{"compound": "BaPtAl", "space_group": "P-6m2", "method": "DFT-r2SCAN", "computed band gap [eV]": 0.00}
{"compound": "Rb2MgZn2Si2H10", "space_group": "C2/c", "method": "DFT-HSE06", "computed band gap [eV]": 3.04}
{"compound": "TiSnO3", "space_group": "P2_1/c", "method": "DFT-HSE06", "computed band gap [eV]": 2.56, "experiment": "TiSnO3 (R-3): band gap 1.82 eV (powder, diffuse reflectance)"}
{"compound": "K7SmIrTa7O24", "space_group": "P1", "method": "an optimally tuned hybrid", "remark": "4f levels left out", "computed band gap [eV]": 2.33}
{"compound": "K2ScCuP2", "space_group": "P-4m2", "method": "DFT-HSE06", "computed band gap [eV]": 2.10}
{"compound": "Y4O5Te", "space_group": "P-3m1", "method": "DFT-HSE06", "computed band gap [eV]": 1.42}
{"compound": "RbTaSe2", "space_group": "P6_3/mmc", "method": "DD-r2SCANH with spin-orbit coupling", "computed band gap [eV]": 1.19}
{"compound": "Ba24AuIn15P32", "space_group": "P1", "method": "HSEsol", "computed band gap [eV]": 0.55}
{"compound": "LiBiMgMoO6", "space_group": "Pnma", "method": "DFT-HSE06", "computed band gap [eV]": 4.40}
{"compound": "perovskite YGaO3", "space_group": "Pnma", "method": "evGW0", "computed band gap [eV]": 6.67}
{"compound": "YWN3", "space_group": "Pna2_1", "method": "DFT-r2SCAN", "computed band gap [eV]": 1.52}
{"compound": "TiBe3", "space_group": "R-3m", "method": "r2SCAN+rVV10", "computed band gap [eV]": 0.00}
{"compound": "La5Sm3O12", "space_group": "P3m1", "method": "DFT-HSE06", "remark": "4f levels left out", "computed band gap [eV]": 5.31}
{"compound": "ordered Hg0.5Zn0.5O", "space_group": "R-3m", "method": "DFT-HSE06", "computed band gap [eV]": 2.24}
{"compound": "AgTaF6", "space_group": "Ia-3", "method": "DFT-HSE06", "computed band gap [eV]": 5.36}
{"compound": "Cd2(PO4)F", "space_group": "Pnnm", "method": "DFT-HSE06", "computed band gap [eV]": 4.29}
{"compound": "vulcanite (copper monotelluride)", "method": "vdW-DF-cx", "computed band gap [eV]": 0.00}
{"compound": "BaScO3", "space_group": "Pm-3m", "method": "DFT-r2SCAN", "computed band gap [eV]": 0.00}
{"compound": "Li2PoO4", "space_group": "P4_122", "method": "DFT-HSE06", "computed band gap [eV]": 2.59}
{"compound": "V6MoSe11S3", "space_group": "R3", "method": "r2SCAN+D4", "computed band gap [eV]": 0.10}
{"compound": "NiTl3", "space_group": "P4_2/mnm", "method": "DFT-r2SCAN", "computed band gap [eV]": 0.00}
{"compound": "PdH", "space_group": "F-43m", "method": "DFT-r2SCAN", "computed band gap [eV]": 0.00, "experiment": "PdH (Fm-3m): band gap 0 eV (a metal, no gap)"}
{"compound": "ordered Mg0.75Hg0.25Te2", "space_group": "R-3", "method": "DFT-HSE06", "computed band gap [eV]": 0.56}
{"compound": "Lu6Ge4O17", "space_group": "P2/c", "method": "DFT-HSE06", "computed band gap [eV]": 5.38}
{"compound": "AuWSbO6", "space_group": "C222_1", "method": "r2SCAN+U", "computed band gap [eV]": 1.04}
{"compound": "NaTaOCl4", "space_group": "C2", "method": "r2SCAN+rVV10", "computed band gap [eV]": 3.18}
{"compound": "Na2Ti4O9 (sodium tetratitanate)", "space_group": "P-3c1", "method": "DFT-HSE06", "computed band gap [eV]": 4.80}
{"compound": "RbTi2N3", "space_group": "Cmc2_1", "method": "r2SCANh", "computed band gap [eV]": 2.40}
{"compound": "PbGaF7", "space_group": "C2/m", "method": "DFT-HSE06", "computed band gap [eV]": 3.80}
{"compound": "CsRbLa2Th2Ti2O12", "space_group": "Pmma", "method": "DFT-r2SCAN", "computed band gap [eV]": 2.11}
{"compound": "BaO", "space_group": "I41md", "method": "DFT-HSE06", "computed band gap [eV]": 3.83, "experiment": "BaO (phase not stated): band gap 3.98 eV (2 K, direct, at X)"}
{"compound": "RbTeOF5", "space_group": "P1", "method": "DFT-HSE06", "computed band gap [eV]": 4.91}